Simulation summary

formula; symmetry; system; method; calculated E_gap [eV]; expt.
orthorhombic GaTaO₄; Cmmm; uniaxially strained by +3% along [010]; optB88-vdW; 2.01; unstrained GaTaO4 (P2/c): band gap 4.61 eV (powder, diffuse reflectance)
monoclinic PbCd₄S₃Se₂; C2/m; -; GW (G0W0 from r2SCAN); 1.05; -
NaCl-type CaTe; -; -; B1WC; 2.41; optical gap 4.1 eV
orthorhombic LuAlTa₂O₈; Imm2; -; DFT-PBEsol; 2.76; -
tetragonal SnPbSi₆; P4̄2m; at the lattice parameters of SnGeSi₆; DFT (LDA); 0.00; -
Sc2TaPt3; Immm; -; SOGGA11; 0.00; -
monoclinic NiSi; C2/m; -; LDA (VWN); 0.00; NiSi (Pnma): band gap 0 eV (metallic, no gap)
tetragonal VNi₆Bi; P4/mmm; under biaxial strain of -1% in the (001) plane; DFT (r2SCAN); 0.00; -
hexagonal CaRh₃SnGe; P6̄m2; -; N12-SX; 0.00; -
rhombohedral CoPt₃Al₄; R3; at 4.5 GPa; DFT-PBEsol; 0.00; -
orthorhombic HfRhNiCu; Pmmm; under biaxial strain of -0.8% in the (001) plane; DFT-PBEsol; 0.00; -
rhombohedral Na₄BaSb₂; R3̄m; -; MVS; 1.73; -
rhombohedral Mo₂TiS₃Se₃; R3; -; hybrid DFT (HSE06); 0.00; -
triclinic In₄S₂Te₃Se; P1; under biaxial strain of -1% in the (010) plane; DFT-PBEsol; 0.81; -
hexagonal Zn₇Al; P6̄m2; -; HISS+SOC; 0.00; -
oxide argyrodite Li₆PO₅Br; -; at the lattice parameters of Li₆PO₅Cl; hybrid DFT (HSE06); 7.12; -
hexagonal SiGe; P6̄m2; -; SCAN+rVV10; 0.64; Si0.5Ge0.5 (alloy, amorphous): optical gap 1.43 eV (film, hydrogenated a-Si,Ge:H, about 50 at.% Ge, magnetron sputtered, Tauc plot)
NiAu2F8; C2/m; -; DSH; 5.14; -
tetragonal K₃InBr₄; I4/mmm; under biaxial strain of +2.4% in the (001) plane; DSH; 4.55; -
monoclinic Ac₄N₂O₃; C2/m; -; TM; 1.32; -
triclinic TaW₅; P1̄; -; hybrid DFT (HSE06); 0.00; -
MgZnCd5Te7; Cm; at 2 GPa; HSE12; 2.24; -
orthorhombic SnSiGe₂; Pmm2; at 3 GPa; HSEsol; 0.26; -
orthorhombic CoNiB₂; Amm2; -; rMS-RPBEl; 0.00; -
orthorhombic CdBe₃S₃Se; Pmm2; uniaxial [100] strain of +3%, laterally clamped; DD-RSH-CAM; 4.07; -
trigonal In₄NP₃; P3m1; -; vdW-DF3-opt2; 0.00; -
tetragonal HfCuZn₆; P4/mmm; -; DFT (r2SCAN); 0.00; -
monoclinic Mg₂MnI₆; C2/m; -; DSH; 4.66; -
trigonal PtPbSbO₆; P312; -; hybrid DFT (HSE06); 0.00; -
tetragonal W₄GeSi₇; P4mm; -; hybrid DFT (HSE06); 0.00; -
InGaAl3P5; Imm2; +0.5% biaxial strain in the (001) plane; rMS-RPBEl; 1.81; -
GaAl3P3Sb; Cm; -3% uniaxial strain along [010], other dimensions held; HISS; 1.16; -